{"formula": "Pt₃Th₂Cl₁₄", "sg": "C2/m", "xc": "DFT-PBE", "ΔH_f [eV/atom]": -1.38}
{"formula": "BaZn₂Sb₂", "sg": "I4/mmm", "xc": "r²SCAN+rVV10", "net magnetization [μ_B/atom]": 0.00}
{"formula": "WAsOF₇", "sg": "P1", "xc": "r²SCAN+D4", "ΔH_f [eV/atom]": -2.58}
{"formula": "Cs₃Cd₂Cl₇", "sg": "I4/mmm", "xc": "DFT-PBE", "ΔH_f [eV/atom]": -1.62}
{"formula": "Zr₂CoAs", "sg": "P2₁/m", "xc": "DFT-r2SCAN", "density [g/cm3]": 7.47, "crystal binding energy relative to isolated atoms [eV/atom]": 5.56, "density of states at the Fermi level [per eV per atom]": 0.65}
{"formula": "Rb₂AlF₅ (rubidium pentafluoroaluminate)", "sg": "P4/mmm", "xc": "DFT-HSE06", "calculated direct gap E_g^dir [eV]": 8.22, "density [g/cm3]": 3.28, "formation energy ΔE_cp relative to the most competing phases [meV/atom]": -17}
{"formula": "Mn3InO5", "sg": "R3m", "xc": "r²SCAN+U", "ΔH_f [eV/atom]": -1.98}
{"formula": "Sr₂BC₂N₂(CN)", "sg": "Cm", "xc": "DFT-PBEsol", "cell volume per atom [Å3/atom]": 16.3}
{"formula": "Rb₃CuSnO₅", "sg": "P2₁/m", "xc": "r²SCAN+rVV10", "cell volume per atom [Å3/atom]": 18.9}
{"formula": "MgHfH₆", "sg": "Pm3̄", "xc": "DFT-PBE", "net magnetization [μ_B/atom]": 0.00}
{"formula": "RbV₂O₅", "sg": "Cc", "xc": "r²SCAN+U", "net magnetization [μ_B/atom]": 0.00}
{"formula": "SrZnAl₂Si", "sg": "I4mm", "xc": "DFT-PBE", "cell volume per atom [Å3/atom]": 20.3}
{"formula": "Cs2BaSrSb2", "sg": "P4/nmm", "xc": "DFT-HSE06", "calculated direct gap E_g^dir [eV]": 1.71}
{"formula": "Ba(OH)₂·H₂O", "sg": "Pm", "xc": "DFT-r2SCAN", "net magnetization [μ_B/atom]": 0.00}
{"formula": "CoAu3Cl6", "sg": "C2/m", "xc": "r²SCAN+rVV10", "calculated E_gap [eV]": 1.03}
{"formula": "ZrPb₃", "sg": "Pm3̄m", "case": "spin-unpolarized", "xc": "DFT-r2SCAN", "ΔH_f [eV/atom]": 0.10}
{"formula": "CrBeB", "sg": "Pnma", "case": "spin-unpolarized", "xc": "DFT-r2SCAN", "calculated E_gap [eV]": 0.00}
{"formula": "Ge2Te3", "sg": "Fdd2", "xc": "r²SCAN+rVV10", "cell volume per atom [Å3/atom]": 34.8}
{"formula": "Na3CaNi4O8", "sg": "C2/m", "xc": "DFT-r2SCAN", "remark": "the magnetic order is undecided", "highest magnetic moment on any atom [μB]": 1.60, "spontaneous magnetization [T]": 0.36, "magnitude of the spin polarization at the Fermi level [%]": 100, "E(lowest non-FM order) − E(FM) [meV per magnetic atom]": 1}
{"formula": "CuTaS2", "sg": "Pnma", "xc": "DFT-r2SCAN", "net magnetization [μ_B/atom]": 0.00}
{"formula": "RbAu", "sg": "Fm-3m", "observed": "RbAu (Pm-3m): volume 34.41 Å³/atom (293 K, diffraction)", "xc": "DFT-r2SCAN", "cell volume per atom [Å3/atom]": 42.1}
{"formula": "Na₄Mg(C₂)(CN₂)₂", "sg": "I4mm", "xc": "DFT-r2SCAN", "density [g/cm3]": 2.33, "formation energy ΔE_cp relative to the most competing phases [meV/atom]": 91, "crystal binding energy relative to isolated atoms [eV/atom]": 4.68}
{"formula": "CaPtAl", "sg": "Pnma", "case": "spin-unpolarized", "observed": "CaPtAl (Pnma): volume 19.82 Å³/atom (293 K, diffraction)", "xc": "DFT-r2SCAN", "cell volume per atom [Å3/atom]": 19.9}
{"formula": "CrMnFe4As2", "sg": "Amm2", "xc": "DFT-r2SCAN", "calculated E_gap [eV]": 0.00}